DFT results

GaInS3 (No. 12); DFT-LDA; theoretical Eg: 0.4 eV [experimental value: GaInS3 (P61): band gap 2.73 eV (imaging spectroscopic ellipsometry)]
ScNbSi2 (Pmn21); GGA-PBEsol; frequency of the lowest Γ-point optical mode (negative values denote imaginary frequencies): 154.7 cm⁻¹
Ga5P2As3 (Cm); GGA-PBEsol; formation enthalpy: -0.3 eV atom⁻¹
CrGeTe2 (No. 58), (001) face, 6.1 Å thick layer; DFT-LDA; γ_surf: 0.7 J m-2